First-principles data

formula & space group & system & method & remark & result & experiment \\
\hline
monoclinic NbWTi2O8 & Cm, no. 8 & biaxial ε∥ = +1%, (001) plane & r²SCAN & - & longest distance from Ti to its first shell of neighbours 2.198 Å; strain normal to the (001) plane -0.527 % & - \\
Sn3Ge3N8 & P-6 & +1% uniaxial strain along [1-100] & GGA-PBEsol & - & calculated band gap 0.72 eV & - \\
BiSbAs$_{2}$O$_{10}$ & P$\bar{1}$, no. 2 & - & WC & - & electron effective mass 0.73 electron masses & - \\
InAl2P2As & Imm2 & on the lattice of GaAl2P2As & HSE06@PBE & - & calculated smallest direct gap 2.199 eV & - \\
ordered Si$_{0.5}$Ge$_{0.5}$ & P3m1, no. 156 & - & GGA-PBEsol & - & volume 21.2 Å³ per atom & - \\
Ag & R-3m & -1.5% uniaxial strain along [1-100] & r²SCAN & - & volume 17.3 Å³ per atom & unstrained Ag (Fm-3m): volume = 16.87 Å³/atom (diffraction) \\
Y$_{2}$Au$_{2}$MgSn & P3m1, no. 156 & - & SCAN & - & volume 23.0 Å³ per atom & - \\
BFN & P4/mmm, no. 123 & +3% uniaxial deformation along [100] & GGA-PBE & not the ground state & magnetic moment 0.41 μB per atom & - \\
NbAl2 & Fm-3m & - & RPBE & - & density of states within about 0.2 eV of the Fermi level 1.093 states/eV per atom & - \\
K2NaAlF6 & Fm-3m & -1.5% biaxial strain in the (111) plane & GGA-PBEsol & - & volume 13.1 Å³ per atom & unstrained K2NaAlF6 (Fm-3m): volume = 13.36 Å³/atom (diffraction) \\
Al3PSb2 & Imm2 & on the lattice of Ga3PSb2 & GGA-PBEsol & - & mean distance to the nearest neighbour 2.456 Å; mean distance from the Al site to its 4 nearest neighbours 2.552 Å & - \\
H4CoO2BrCl & Cm & spins alternating (001) planes & LDA+U & doubtful & volume 12.9 Å³ per atom & - \\
ordered Ta$_{0.5}$Nb$_{0.5}$Fe$_{2}$In & R$\bar{3}$m, no. 166 & using the TaNbFe$_{4}$Al$_{2}$ cell parameters & GGA-PBE & doubtful & density of states within about 0.2 eV of the Fermi level 0.152 states/eV per atom & - \\
NdLiOS & P4/nmm & - & MACE-MPA-0 (machine-learned potential) & - & elastic constant C44 33.77 GPa; Poisson's ratio (Hill average) 0.263; longitudinal speed of sound in a polycrystal 5.236 km/s; transverse speed of sound in a polycrystal 2.970 km/s; elastic Debye temperature 383.0 K & - \\
YScGaN$_{3}$ & P3m1, no. 156 & - & r²SCAN & - & calculated band gap 1.18 eV & - \\
ordered SnS$_{1.5}$Se$_{0.5}$ & - & 2D sheet & HSE & doubtful & ionization energy 6.78 eV & - \\